First-principles data

Y4Al2O9 [P21/c] by r2SCAN0 -> volume 13.4 Å³ per atom [experiment: volume 13.60 Å³/atom (293 K, diffraction)]
YWN3 [R-3] by r²SCAN -> volume 12.8 Å³ per atom
Ni4Nb2O9 [P-3c1] by r2SCAN+U -> volume 10.6 Å³ per atom [experiment: Ni4Nb2O9 (Pbcn): volume 10.57 Å³/atom (diffraction)]
ScSbS3 [Pnma] by r²SCAN -> volume 23.7 Å³ per atom
ganomalite-type Ca2Pb3Si3O11 by r2SCAN+rVV10 -> volume 14.9 Å³ per atom
LaGaGeO5 [P-1] by r²SCAN -> volume 12.5 Å³ per atom
CsKTi4V6O24 [R-3] by r2SCAN+U -> volume 15.1 Å³ per atom
t-LiFeO2 [Pna21] by r2SCAN+U -> volume 11.0 Å³ per atom
In3O3(BO3) [P63/m] by r²SCAN -> volume 12.8 Å³ per atom
LiTaCoGa [F-43m] by r2SCAN+rVV10 -> volume 12.5 Å³ per atom
BiTh3Te2 [P4/mmm] by r2SCAN+rVV10 -> volume 29.1 Å³ per atom
TaSiTe [P4/nmm] by r2SCAN+D4 -> volume 21.2 Å³ per atom